| formula | space group | system | functional | remark | result | lab value |
|---|---|---|---|---|---|---|
| Na₂Cr₂O₃F₂ | C2/m, no. 12 | - | PBE+U | - | ΔH_f -2.26 eV/atom | - |
| K2MoCl3Br3 | R3m | - | DFT-PBE | - | D_calc 3.112 g/cm³; mean NN distance 2.720 Å; a 7.348 Å; lattice parameter c 17.80 Å; average nearest-neighbor distance at the 6-coordinate Mo site 2.473 Å | - |
| Ca2AlTaO6 | P4/mmm | - | r2SCAN+D3(BJ) | - | V/N 11.4 Å³ per atom | - |
| Ge2Al2O5 | P-3m1 | - | DFT (LDA) | - | V/N 10.6 Å³ per atom | - |
| elpasolite Cs2LiLaCl6 | Fm-3m | +0.75% shear strain between [001] and [110] | DFT-PBEsol | - | low-frequency dielectric constant 11.4 | - |
| Ti2CN | Cmmm | +2.4% shear strain between [001] and [100] | DFT-PBEsol | - | DOS near E_F (about ±0.4 eV) 0.312 states/eV per atom; strain energy 3.335 meV/atom; tangential stress 4.690 GPa | - |
| ordered Mg₀.₂₅Zn₀.₇₅O | I4̄2m, no. 121 | -3% biaxial strain in the (100) plane | DFT (r2SCAN) | - | V/N 11.6 Å³ per atom | - |
| inverse Heusler Mn₂CoAl | - | +2.4% biaxial strain in the (001) plane | DFT (r2SCAN) | - | net spin moment 2.00 μB/atom | unstrained Mn2CoAl (F-43m): saturation moment per atom = 0.5 μB (polycrystal, 5 K, SQUID magnetometry) |
| Hg₂ZnTe₃ | C2, no. 5 | +1% biaxial strain in the (001) plane | RPBE+D3 | - | strain energy 0.771 meV/atom; average in-plane stress (tensile positive) 0.407 GPa | - |
| GeSi3O8 | C2 | - | DFT-PBE | - | ΔH_f -2.50 eV/atom | - |
| BaSnTi₂O₆ | Amm2, no. 38 | - | DFT-PBEsol | doubtful | harmonic mean of the directional hole effective masses 2.299 m_e | - |
| ThAu | Cmcm, no. 63 | +3% biaxial strain in the (001) plane, other dimensions held | SevenNet-l3i5 (machine-learned potential) | - | strain energy 27.28 meV/atom; average in-plane stress (tensile positive) 5.022 GPa | - |
| Sn3ZnS4 | P3m1 | - | DFT (LDA) | - | ΔH_f -0.44 eV/atom | - |
| GaAlN2 | Pmn21 | -2.4% uniaxial strain along [100] | DFT-PBE | - | calculated smallest valence-to-conduction band gap at the same k-point 2.670 eV | - |
| GaAl₅P₆ | Pm, no. 6 | on the lattice of GaAl5As6 | HSE06@PBE | - | calculated smallest valence-to-conduction band gap at the same k-point 2.472 eV | - |
| Zr4SSe7 | Pm | on the lattice of Sn4SSe7 | r2SCAN+D3(BJ) | - | mean NN distance 2.665 Å; average nearest-neighbor distance at the 6-coordinate Zr site 2.682 Å | - |
| InScO₃ | P6₃/mmc, no. 194 | on the lattice of InGaO3 | DFT-PBE | - | electron effective mass m* 0.33 m_e | - |
| Sr2TiRuO6 | I4/m | +2.4% biaxial strain in the (001) plane, other dimensions held | DFT-PBE | - | DOS near E_F (about ±0.2 eV) 0.253 states/eV per atom; electron spin polarization in an energy window around E_F -83.71 %; maximum local spin moment 1.378 Bohr magnetons; strain energy 15.26 meV/atom; average in-plane stress (tensile positive) 8.221 GPa | - |
| SrMn4Cu4As4 | I4/m | - | DFT-PBE | - | a 10.56 Å; lattice parameter c 3.954 Å | - |
| IrCo₃ | Cmmm, no. 65 | +3% biaxial strain in the (001) plane | DFT-PBEsol | - | DOS near E_F (about ±0.2 eV) 1.315 states/eV per atom; average Fermi velocity 2.959 10⁵ m/s; electron spin polarization in an energy window around E_F -47.79 %; maximum local spin moment 1.900 Bohr magnetons; strain energy 28.18 meV/atom; average in-plane stress (tensile positive) 12.84 GPa | - |
| ordered Hf₀.₅Ti₀.₅Si | Pmn2₁, no. 31 | -1.5% biaxial strain in the (001) plane | DFT-PBE | - | DOS near E_F (about ±0.2 eV) 0.286 states/eV per atom; strain energy 7.587 meV/atom; average in-plane stress (tensile positive) -5.029 GPa | - |
| ordered Ge₀.₇₅Si₀.₂₅ | P4̄m2, no. 115 | +2% uniaxial strain along [001] | rev-vdW-DF2 | without LO-TO splitting | maximum zone-center phonon frequency (no LO-TO splitting) 379 cm^-1 | - |
| Pb2SeTe | P2/m | P2/m order | DFT (LDA) | doubtful: it includes the strain energy of another functional's geometry | ΔH_f -0.40 eV/atom | - |
| GeSi₂ | C2/m, no. 12 | -1.5% biaxial strain in the (001) plane | PET-MAD-S 1.6 (machine-learned potential) | without LO-TO splitting | maximum zone-center phonon frequency (no LO-TO splitting) 512 cm^-1 | - |
| CaF₂ | P4/mmm, no. 123 | - | HSE06@PBE | - | calculated smallest valence-to-conduction band gap at the same k-point 8.409 eV | CaF2 (Fm-3m): smallest direct gap = 12.1 eV (far-UV reflectance) |
| Hf₃Ta₂WN₆ | P6̄, no. 174 | +2.4% uniaxial strain along [1-100] | MACE-MPA-0 (machine-learned potential) | - | V/N 11.7 Å³ per atom | - |
| MnFeCo₂ | Imm2, no. 44 | +2.4% biaxial strain in the (001) plane, other dimensions held | DFT-PBEsol | - | net spin moment 2.25 μB/atom | - |
| LuScAl₂O₆ | P2₁/c, no. 14 | - | DFT-PBE | - | bulk modulus B 146 GPa | - |
| CrGaBr6 | - | sheet | DFT-PBEsol | - | EA 4.81 eV | - |
| HfCo₅NiGe₆ | Cmm2, no. 35 | at 15 GPa | MACE-MPA-0 (machine-learned potential) | - | V/N 12.4 Å³ per atom | - |
| K₆ZnTe₄ | P6₃mc, no. 186 | - | PET-OMat-S (machine-learned potential) | without LO-TO splitting | maximum zone-center phonon frequency (no LO-TO splitting) 148 cm^-1 | - |
| MgCd₂MnS₄ | Pm, no. 6 | +1.8% shear strain between [100] and [001] | hybrid DFT (HSE06) | - | calculated E_g 2.52 eV | - |